Calculated properties

Li2HfMoO4 (space group P-6m2) / SevenNet-l3i5 (machine-learned potential) (remark: without LO-TO splitting) / top optical phonon: 662 cm-1
MoSSe, atomically thin sheet / WC (remark: without LO-TO splitting) / top optical phonon: 439 cm-1
ZrBeSi (space group P63/mmc), -3% biaxial strain in the (11-20) plane, other dimensions held / GGA-PBEsol (remark: without LO-TO splitting) / top optical phonon: 743 cm-1
AgInV2O6 (space group P4/mmm) / PET-OMat-S (machine-learned potential) (remark: without LO-TO splitting) / top optical phonon: 839 cm-1
Ba2HfO4 (space group I4/mmm), -2% strain applied along the [001] axis / GGA-PBEsol (remark: without LO-TO splitting) / top optical phonon: 578 cm-1
cubic BaZrO3 (space group Pm-3m), 3 GPa / SevenNet-0 (machine-learned potential) (remark: without LO-TO splitting) / top optical phonon: 496 cm-1; vs expt.: BaZrO3 (cubic perovskite, Pm-3m) at ambient pressure: highest zone-centre phonon = 516 cm⁻¹ (single crystal, infrared reflectivity with Kramers-Kronig analysis)
Y3CF5 (space group P-62m) / SevenNet-l3i5 (machine-learned potential) (remark: without LO-TO splitting) / top optical phonon: 425 cm-1
InAl2P3 (space group I-4m2) / GGA-PBEsol (remark: without LO-TO splitting) / top optical phonon: 428 cm-1
Na2H6SeSO10 (space group P1) / GGA-PBEsol (remark: without LO-TO splitting) / top optical phonon: 3406 cm-1
LiFeHf2O6 (space group R3) / PET-OMat-S (machine-learned potential) (remark: without LO-TO splitting) / top optical phonon: 690 cm-1
ordered Cd0.5Zn0.5Te (space group R3m) / PET-OMAD-S (machine-learned potential) (remark: without LO-TO splitting) / top optical phonon: 178 cm-1
InGa5Sc2N8 (space group P-42m) / MACE-MPA-0 (machine-learned potential) (remark: without LO-TO splitting) / top optical phonon: 661 cm-1
AuAlTeSe (space group Pmm2) / PET-OMat-S+D3(BJ) (machine-learned potential) (remark: without LO-TO splitting) / top optical phonon: 281 cm-1
PbSnNSb (space group P3m1) / PET-OMat-S (machine-learned potential) (remark: without LO-TO splitting) / top optical phonon: 431 cm-1
GaN5O14 (space group I-4) / MACE-MPA-0+D3(BJ) (machine-learned potential) (remark: without LO-TO splitting) / top optical phonon: 2485 cm-1
Ba3Bi2O6 (space group I4/mmm) / MACE-MPA-0 (machine-learned potential) (remark: without LO-TO splitting) / top optical phonon: 538 cm-1
InAlPAs (space group P3m1), +1.5% strain applied along the [11-20] axis / GGA-PBE (remark: without LO-TO splitting) / top optical phonon: 361 cm-1
Pb8SeTe7 (space group C2/m) / GFN1-xTB (tight binding) (remark: without LO-TO splitting) / top optical phonon: 178 cm-1
CePbAl2O6 (space group R32) / SevenNet-l3i5 (machine-learned potential) (remark: without LO-TO splitting) / top optical phonon: 702 cm-1
cubic TiS2 (space group Fd-3m), +2.25% biaxial strain in the (001) plane / GGA-PBE (remark: without LO-TO splitting) / top optical phonon: 361 cm-1
Cu3In (space group Pm-3m) / GGA-PBEsol (remark: without LO-TO splitting) / top optical phonon: 213 cm-1
MgTiO3 (space group R3m) / MACE-MPA-0 (machine-learned potential) (remark: without LO-TO splitting) / top optical phonon: 707 cm-1; vs expt.: MgTiO3 (R-3): highest zone-centre phonon = 714 cm⁻¹ (powder, 293 K, Raman spectroscopy)
HfMoVC2 (space group R3m) / PET-OMat-S (machine-learned potential) (remark: without LO-TO splitting) / top optical phonon: 651 cm-1
ordered SnS0.5Se0.5, atomically thin sheet / GGA-PBEsol (remark: without LO-TO splitting) / top optical phonon: 271 cm-1